RbBiCr2O8 (Pnna): theory against experiment

Volume
- calculated, DFT-r2SCAN: 15.64 Å³/atom
- measured: 15.76 Å³/atom (293 K, diffraction)